DFT results

Q: What does LDA+SOC give for AlWMo (No. 107)?
A: The DOS within ~0.2 eV of EF is 0.784 states/eV per atom and the average Fermi velocity is 3.371 10⁵ m/s.

Task: estimate the rev-vdW-DF2 result for a sheet of vulcanite copper monotelluride (thickness of 2 layers).
Answer: DOS within ~0.2 eV of EF 0.366 states/eV per atom

Q: What does PBE give for L12 LaPd₃(111) (No. 221) (film thickness 7.2 Å)?
A: The DOS within ~0.2 eV of EF is 0.440 states/eV per atom.

Q: What does WC give for TaMo₃N₄ (No. 164)?
A: The DOS within ~0.2 eV of EF is 0.352 states/eV per atom.

Task: estimate the PBEsol result for Mg₃Li₂Au(10-10) (No. 164) (film thickness 8.0 Å).
Answer: DOS within ~0.2 eV of EF 0.419 states/eV per atom

Q: What does PBEsol give for ordered PtGe₀.₅Si₀.₅(001) (No. 4) (film thickness 5.4 Å)?
A: The DOS within ~0.2 eV of EF is 0.276 states/eV per atom.

Q: What does r²SCAN+rVV10 give for SnMoS₂Se₂ (No. 6)?
A: The DOS within ~0.2 eV of EF is 0.290 states/eV per atom.

Task: estimate the WC result for Ba₂TiNbS₆ (No. 164).
Answer: DOS within ~0.2 eV of EF 0.112 states/eV per atom

Q: What does PBE give for CoNi₂Cu(110) (No. 99) (film thickness 7.1 Å)?
A: The DOS within ~0.2 eV of EF is 1.403 states/eV per atom, the spin polarisation near the Fermi level is -73.22 % and the maximum local spin moment is 1.888 Bohr magnetons.

Task: estimate the LDA result for copper.
Answer: DOS within ~0.2 eV of EF 0.293 states/eV per atom and average Fermi velocity 11.09 10⁵ m/s

Q: What does r2SCAN give for LaCo₂Ge₂(101) (No. 139) (film thickness 11.4 Å)?
A: The DOS within ~0.2 eV of EF is 0.839 states/eV per atom.

Task: estimate the LDA result for TiTaSi₂(100) (No. 71) (film thickness 3.6 Å) (remark: doubtful).
Answer: DOS within ~0.2 eV of EF 1.004 states/eV per atom

Task: estimate the PBE result for ordered Ta₀.₅Nb₀.₅As₀.₅P₀.₅ (No. 156).
Answer: DOS within ~0.2 eV of EF 0.193 states/eV per atom, arithmetic mean of the Voigt and Reuss shear moduli 112.4 GPa, E_Hill 278.9 GPa, C11 257.9 GPa, C12 101.9 GPa and C13 141.3 GPa

Task: estimate the PBEsol result for Hf₂Au(001) (No. 139) (film thickness 17.3 Å).
Answer: DOS within ~0.2 eV of EF 1.075 states/eV per atom

Task: estimate the PBE result for the (11-20) surface of CoAg2Sn2 (P-6m2) (6.6 Å film).
Answer: DOS within ~0.2 eV of EF 0.691 states/eV per atom

Q: What does PBEsol give for the (100) surface of NbSiAs (P4/nmm) (6.9 Å film)?
A: The DOS within ~0.2 eV of EF is 0.607 states/eV per atom.

Task: estimate the r²SCAN+rVV10 result for a sheet of PdTiMoSe6 (Cm) (2 layers).
Answer: DOS within ~0.2 eV of EF 0.213 states/eV per atom

Q: What does PBEsol give for the (10-10) surface of RhPt (R-3m) (5.5 Å film)?
A: The DOS within ~0.2 eV of EF is 1.833 states/eV per atom.

Task: estimate the PBE result for PdCoOSe (No. 160).
Answer: DOS within ~0.2 eV of EF 0.692 states/eV per atom and average Fermi velocity 1.916 10⁵ m/s

Task: estimate the r2SCAN result for yttrium tetraboride(100) (No. 127) (film thickness 3.5 Å).
Answer: DOS within ~0.2 eV of EF 0.272 states/eV per atom

Task: estimate the PBEsol result for AuCd-type MoIr(001) (film thickness 9.7 Å).
Answer: DOS within ~0.2 eV of EF 0.923 states/eV per atom

When Co (cubic close-packed (fcc), nanocrystalline, Fm-3m) is measured, the ordered moment is 1.8 μB (film, 21.6 nm, for Co, 300 K, SQUID magnetometry).
Q: What does r2SCAN give for Co (Fm-3m)?
A: The DOS within ~0.2 eV of EF is 0.689 states/eV per atom, the average Fermi velocity is 5.262 10⁵ m/s, the spin polarisation near the Fermi level is -64.24 % and the maximum local spin moment is 1.917 Bohr magnetons.

Q: What does rev-vdW-DF2 give for a sheet of 1T-tantalum disulfide (thickness of 4 layers)?
A: The DOS within ~0.2 eV of EF is 0.505 states/eV per atom.

Task: estimate the PBEsol result for a (0001) film of FeCo₂ (approximately 12 Å thick, {111} in cubic notation, with palladium replacing the outermost cobalt).
Answer: DOS within ~0.2 eV of EF 0.886 states/eV per atom, spin polarisation near the Fermi level -48.68 % and maximum local spin moment 2.614 Bohr magnetons